ScZnRhO4 (scandium zinc rhodium oxide) (Imma), +1.5% biaxial strain in the (100) plane by r2SCAN+D3(BJ) => volume per atom 11 Å3/atom
calcium tungsten oxide (CaWO4) (I41/a) by r2SCAN => volume per atom 13 Å3/atom; vs observed: volume = 13.03 Å³/atom (diffraction)
CdZn4S3Te2 (R3m), at 1 GPa by HSE12s => volume per atom 24 Å3/atom
CaAgI2Br (C2) by r2SCAN+D3(BJ) => volume per atom 33 Å3/atom
manganese aluminum boride MAB phase, +3% biaxial strain in the (001) plane by MACE-MPA-0 (machine-learned potential) => volume per atom 9 Å3/atom; vs observed: unstrained Mn2AlB2 (Cmmm): volume = 9.35 Å³/atom (diffraction)
Ba3Sb2S4Te2 (R-3m) by r2SCAN+rVV10 => volume per atom 31 Å3/atom
MgCuAl (Imma), at 15 GPa by PET-OMAD-S (machine-learned potential) => volume per atom 14 Å3/atom
bismuth indate (BiInO3) (R3c) by HSE06 => volume per atom 15 Å3/atom; vs observed: BiInO3 (Pna21): volume = 13.99 Å³/atom (diffraction)
CdTiTeO6 (P312) by PBEsol => volume per atom 12 Å3/atom
PtS2Cl2 (C2/m), +1.6% uniaxial strain along [010] by vdW-DF3-opt2 => volume per atom 21 Å3/atom
SnGe7Si4 (P1) by HSE06 => volume per atom 23 Å3/atom
SnZn3TeSe3 (Pm) by HSE06 => volume per atom 27 Å3/atom
LaLuV2O8 (lanthanum lutetium vanadium oxide) (I-4m2), -0.5% biaxial strain in the (001) plane by HSE06 => volume per atom 14 Å3/atom
PoTeSe4 (P2/m) by LDA => volume per atom 27 Å3/atom
SnCu (P6/mmm) by PET-OMat-S (machine-learned potential) => volume per atom 20 Å3/atom; vs observed: SnCu (P63/mmc): volume = 19.33 Å³/atom (diffraction)
NaAlGeO4 (I-4) by PBEsol => volume per atom 14 Å3/atom